{"formula": "Zr2GaSe4", "sg": "P2/m", "xc": "DFT (PBEsol)", "ΔE_f [eV/atom]": -1.12}
{"formula": "GaInN3Y", "sg": "Imm2, orthorhombic", "xc": "DFT-LDA", "remark": "doubtful: it includes the strain energy of another functional's geometry", "ΔE_f [eV/atom]": -0.73}
{"formula": "Ni4PdTi", "sg": "F-43m, cubic", "xc": "HSE06 hybrid DFT", "remark": "doubtful: it includes the strain energy of another functional's geometry", "ΔE_f [eV/atom]": -0.25}
{"formula": "ScPt2Al", "sg": "Fm-3m", "xc": "HSE06 hybrid DFT", "ΔE_f [eV/atom]": -1.28}
{"formula": "Ca2N3PSnZr", "sg": "Pm, monoclinic", "xc": "MACE-MPA-0 (machine-learned potential)", "ΔE_f [eV/atom]": -0.80}
{"formula": "ordered Mg0.5Cd0.5Se", "sg": "P3m1, trigonal", "xc": "DFT (PBEsol)", "ΔE_f [eV/atom]": -0.89}
{"formula": "S6SnTa2", "sg": "P-1, triclinic", "xc": "HSE06+D3(BJ)", "remark": "doubtful: it includes the strain energy of another functional's geometry", "ΔE_f [eV/atom]": -0.91}
{"formula": "Al6NiRh3", "sg": "Amm2, orthorhombic", "xc": "PET-OMat-S (machine-learned potential)", "ΔE_f [eV/atom]": -0.78}
{"formula": "AsGa4NP2", "sg": "Pmm2, orthorhombic", "xc": "PET-MAD-S 1.6 (machine-learned potential)", "ΔE_f [eV/atom]": -0.39}
{"formula": "YTaO4", "sg": "P-4m2", "xc": "r2SCAN meta-GGA", "ΔE_f [eV/atom]": -3.37, "experimental value": "YTaO4 (M' monoclinic, P2/c): formation enthalpy = -2067 kJ/mol (powder, 298 K, oxide melt solution calorimetry with literature oxide enthalpies)"}
{"formula": "NbWSi2C4", "sg": "P3m1", "xc": "r2SCAN meta-GGA", "ΔE_f [eV/atom]": 0.04}
{"formula": "SbZn2Zr", "sg": "I-4m2, tetragonal", "xc": "DFT (PBEsol)", "ΔE_f [eV/atom]": -0.36}
{"formula": "C34H54Se2", "sg": "P-1, triclinic", "xc": "vdW-DF3-opt1", "remark": "doubtful: it includes the strain energy of another functional's geometry", "ΔE_f [eV/atom]": -0.13}
{"formula": "Cl3PbRb", "sg": "R-3c, rhombohedral", "xc": "DFT (PBEsol)", "ΔE_f [eV/atom]": -1.53}
{"formula": "Cd3Mg2SeTe4", "sg": "I4mm, tetragonal", "xc": "r²SCAN-L", "remark": "doubtful: it includes the strain energy of another functional's geometry", "ΔE_f [eV/atom]": -0.63}
{"formula": "InPtSr", "sg": "Pnma, orthorhombic", "xc": "TM", "remark": "doubtful: it includes the strain energy of another functional's geometry", "ΔE_f [eV/atom]": -0.69}
{"formula": "ordered TiS0.8Se1.2", "sg": "Cm, monoclinic", "case": "ordering with Cm symmetry, 47% of pairs unlike", "xc": "rev-vdW-DF2", "ΔE_f [eV/atom]": -1.28}
{"formula": "B2HfNb", "sg": "Amm2, orthorhombic", "xc": "MACE-MPA-0 (machine-learned potential)", "ΔE_f [eV/atom]": -0.78}
{"formula": "AsBi3Ga4", "sg": "P-43m, cubic", "xc": "HSE06 hybrid DFT", "remark": "doubtful: it includes the strain energy of another functional's geometry", "ΔE_f [eV/atom]": -0.11}
{"formula": "SbTeU", "sg": "P4/nmm, tetragonal", "xc": "HSE06 hybrid DFT", "ΔE_f [eV/atom]": -1.18}
{"formula": "ZrTi3N4", "sg": "Cmmm", "xc": "DFT-LDA", "remark": "doubtful: it includes the strain energy of another functional's geometry", "ΔE_f [eV/atom]": -2.11}
{"formula": "Mo4W3", "sg": "Fmm2, orthorhombic", "xc": "BEEF-vdW", "remark": "doubtful: it includes the strain energy of another functional's geometry", "ΔE_f [eV/atom]": 0.01}
{"formula": "LaMn2", "sg": "Fd-3m", "xc": "SevenNet-l3i5 (machine-learned potential)", "remark": "not the ground state", "ΔE_f [eV/atom]": 0.26}
{"formula": "CoNiPd2", "sg": "P-6m2, hexagonal", "xc": "DFT (PBEsol)", "remark": "doubtful: two programs disagree under PBEsol", "ΔE_f [eV/atom]": 0.10}
{"formula": "NiPtRu4Ta2", "sg": "P4/mmm, tetragonal", "xc": "DFT (PBEsol)", "ΔE_f [eV/atom]": -0.35}
{"formula": "naldrettite (Pd2Sb)", "xc": "SOGGA", "ΔE_f [eV/atom]": -0.50}
{"formula": "PSeYZn", "sg": "R-3m, rhombohedral", "xc": "rev-vdW-DF2", "ΔE_f [eV/atom]": -1.10}
{"formula": "Al5Ni4Ti", "sg": "P4/mmm, tetragonal", "xc": "TM", "remark": "doubtful: it includes the strain energy of another functional's geometry", "ΔE_f [eV/atom]": -0.61}
{"formula": "AlNi12Sb3", "sg": "P4/mmm, tetragonal", "xc": "DFT (PBEsol)", "ΔE_f [eV/atom]": -0.25}
{"formula": "AuAlSnSe4", "sg": "I-4", "xc": "PET-MAD-S 1.6 (machine-learned potential)", "ΔE_f [eV/atom]": -0.51}
{"formula": "PbZn4Se5", "sg": "I-4m2", "xc": "optB88-vdW", "remark": "doubtful: it includes the strain energy of another functional's geometry", "ΔE_f [eV/atom]": -0.59}
{"formula": "AgAsGa3PSe2", "sg": "P1, triclinic", "xc": "HSE06 hybrid DFT", "ΔE_f [eV/atom]": -0.52}